First-principles data

When chalcopyrite CuGaTe2 [I-42d] is calculated with r²SCAN+rVV10, the lattice thermal conductivity along the a axis at 300 K from the Boltzmann transport equation with r2SCAN is 13.21 W/mK, the κ_L along b at 300 K (r2SCAN, phonon BTE) is 13.21 W/mK, the lattice thermal conductivity along [001] at 300 K obtained by solving the BTE with r2SCAN force constants is 13.18 W/mK, the MFP below which phonons contribute 50% of κ_lat at 300 K (r²SCAN, BTE) is 197.9 nm, the lattice contribution to the thermal conductivity at 300 K (directional average, single isotope per element, r2SCAN + BTE) is 13.47 W/mK and the τ_4ph⁻¹/τ_tot⁻¹ for heat-carrying modes (r2SCAN-BTE, T = 300 K) is 15.6 %. Measurements on CuGaTe2 (I-42d) find a thermal conductivity of 8 W/(m K) (polycrystal, 295 K, laser flash with Dulong-Petit heat capacity) and a thermal conductivity of 6.7 W/(m K) (300 K, less the electrons' part, lattice part). We ran r²SCAN on orthorhombic SmCoGa2 [Cmmm] (remark: 4f moments left out) and found that its max. atomic moment is 1.30 Bohr magnetons, its spontaneous magnetization is 0.00 T, its unsigned degree of spin polarisation at E_F is 0.00 % and its energy of the lowest non-ferromagnetic order relative to the ferromagnetic state is -84 meV per magnetic atom. We ran r²SCAN+DMFT at 600 K with a fixed double counting on orthorhombic Mn5Ga2Si [Cmcm] (double counting: fixed, bands: r2scan, kelvin: 600) and found that its relative change in ρ at one-tenth of the assumed scattering rate is 2 %, its DMFT-calculated S²/ρ in the PM phase at 600 K is 0.2 μW/(cm K²) and its κ_el (DMFT, PM phase, T = 600 K) is 7.1 W/mK. When the (001) facet of monoclinic RbV3O8 [P21/m] is calculated with r²SCAN, the ionisation energy is 6.07 eV. We ran r²SCANh on monoclinic RbNbS5 [P21/c] and found that its static relative permittivity is 8.8. We ran r²SCAN on trigonal Ti3O [P-31c] and found that its atomic volume is 13.5 Å3/atom. In the lab, it shows a volume of 13.72 Å³/atom (diffraction). We ran r²SCAN on monoclinic NaLiZn3O4 [Cm] and found that its atomic volume is 11.4 Å3/atom. When perovskite SrIrO3 [Pnma] is calculated with r²SCAN, the max. atomic moment is 0.46 Bohr magnetons, the spontaneous magnetization is 0.19 T, the unsigned degree of spin polarisation at E_F is 87 % and the energy of the lowest non-ferromagnetic order relative to the ferromagnetic state is 18 meV per magnetic atom. We ran r²SCAN on cubic HfFeCo4 [F-43m] and found that its max. atomic moment is 3.12 Bohr magnetons, its spontaneous magnetization is 1.35 T, its unsigned degree of spin polarisation at E_F is 30 % and its energy of the lowest non-ferromagnetic order relative to the ferromagnetic state is 97 meV per magnetic atom. When orthorhombic RbAg2AsS4 [I222] is calculated with r²SCAN+rVV10, the formation energy is -0.46 eV/atom. We ran r²SCAN on the (111) facet of monoclinic Fe8Co2Si [C2/m] and found that its WF is 4.06 eV. We ran r²SCAN on orthorhombic Ho2HgPb3 [Cmmm] and found that its shear modulus is 26 GPa and its E is 68 GPa. When the (0001) facet of trigonal HgBi2 [P-3m1] is calculated with r²SCAN, the surface energy σ is 0.19 J/m2. We ran r²SCAN on monoclinic potassium tungstate (K2WO4) [C2/m] and found that its formation energy is -2.37 eV/atom. As measured, K2WO4 (C2/m) has a formation enthalpy of -1581.6 kJ/mol (monoclinic, 298 K). We ran DD-r²SCANH with spin-orbit coupling on rhombohedral bismuth scandate (BiScO3) [R3c] and found that its DD-r²SCANH direct–fundamental gap difference E_g,dir − E_g is 0.07 eV. We ran r²SCAN+DMFT at 600 K, paramagnetic on Sr4Nb3O10 [I4/mmm] (double counting: following, kelvin: 600) and found that its PM-state E_gap (DMFT) is 0.0 eV, its m*/m_band (DMFT) is 1.25, its linear specific-heat coefficient γ (DMFT, per f.u.) is 13.9 mJ/(mol K²), its maximum persistent local magnetic moment along one axis in the paramagnetic state (DMFT) is 0.24 Bohr magnetons and its largest DMFT instantaneous on-site magnetic moment (z component) is 1.48 Bohr magnetons. We ran r²SCAN on the (112) facet of monoclinic ZnInGeAs3 [Cm] and found that its surface energy σ is 0.64 J/m2. We ran PBEsol, with HSE06's band energies on tetragonal Bi2OS2 [P4/nmm] and found that its electron mobility weighted by the density-of-states effective mass to the power 3/2 is 350 cm²/Vs and its c-axis electron mobility (tetragonal, trigonal or hexagonal) is 3 cm²/Vs. When orthorhombic chromium monoboride is calculated with r²SCAN, the shear modulus is 239 GPa and the E is 560 GPa. We ran evGW0 on 4H-SiC [P63mc] and found that its calculated band gap is 3.54 eV. Experimentally, it has a band gap of 3.3 eV (4H, approximate). When orthorhombic HfZr2Zn [Cmcm] is calculated with r²SCAN, the shear modulus is 27 GPa and the E is 75 GPa. We ran r²SCANh on monoclinic RaW3O10 [P21/c] and found that its high-frequency dielectric constant is 3.81. When kesterite-type Ag2ZnGeS4 is calculated with r²SCAN+rVV10, the lattice thermal conductivity along the a axis at 300 K from the Boltzmann transport equation with r2SCAN is 0.74 W/mK, the κ_L along b at 300 K (r2SCAN, phonon BTE) is 0.74 W/mK, the lattice thermal conductivity along [001] at 300 K obtained by solving the BTE with r2SCAN force constants is 0.57 W/mK, the MFP below which phonons contribute 50% of κ_lat at 300 K (r²SCAN, BTE) is 4.3 nm, the lattice contribution to the thermal conductivity at 300 K (directional average, single isotope per element, r2SCAN + BTE) is 0.69 W/mK and the τ_4ph⁻¹/τ_tot⁻¹ for heat-carrying modes (r2SCAN-BTE, T = 300 K) is 33.0 %. We ran HSE06 on tetragonal Mg2CdZnSe4 [I-42m] and found that its calculated E_g^dir is 2.68 eV. When tetragonal Ir4Cu [I4/m] is calculated with r²SCAN, the ρ is 20.11 g/cc, the energy relative to the most stable decomposition products is 50 meV atom⁻¹, the energy of cohesion is 6.40 eV/atom and the D(E_F) is 0.82 per eV per atom. When rhombohedral lithium hexafluoroferrate (Li3FeF6) [R-3] is calculated with HSE06, the highest Γ-point phonon frequency without LO–TO splitting (HSE06) is 565 cm-1, the IR intensity of the strongest mode (HSE06) is 608 km/mol per formula unit, the summed intensity of all IR-active modes per unit volume with the HSE06 hybrid functional is 31.32 km/mol per Å³ and the relative contribution of the most intense peak to the total infrared intensity at the HSE06 level is 18 %. When NiIrSi [Pnma] is calculated with r²SCAN, the net magnetic moment μ is 0.00 μB per atom. We ran r²SCAN on tetragonal Cu2AlBSe4 [I-4] and found that its formation energy is -0.46 eV/atom. When trigonal CdZn3S4 [P3m1] is calculated with HSE06, the BTE-calculated a-axis lattice thermal conductivity κ_L at T = 300 K at the HSE06 level is 14.38 W/mK, the b-axis lattice thermal conductivity at 300 K (HSE06, phonon BTE) is 14.38 W/mK, the HSE06 lattice thermal conductivity κ_lat in the c direction at 300 K from the phonon Boltzmann equation is 11.24 W/mK, the κ-weighted median phonon MFP (HSE06, BTE, 300 K) is 190.5 nm, the direction-averaged LTC in the isotopically pure limit at 300 K (phonon BTE at the HSE06 level) is 14.00 W/mK and the τ_4ph⁻¹/τ_tot⁻¹ for heat-carrying phonons at T = 300 K (HSE06, Boltzmann equation) is 18.7 %. We ran r²SCAN+U on the (110) facet of tetragonal NiIrSbO6 [P42nm] and found that its surface energy σ is 1.35 J/m2. When tetragonal Rh5Pt2 [I4/mmm] is calculated with r²SCAN, the formation energy is -0.01 eV/atom. We ran r²SCAN, without spin-orbit coupling, at 300 K on Cd2Si2AsP3 [C2] and found that its electron DOS mass is 0.38 m₀ and its hole DOS mass is 0.41 m₀.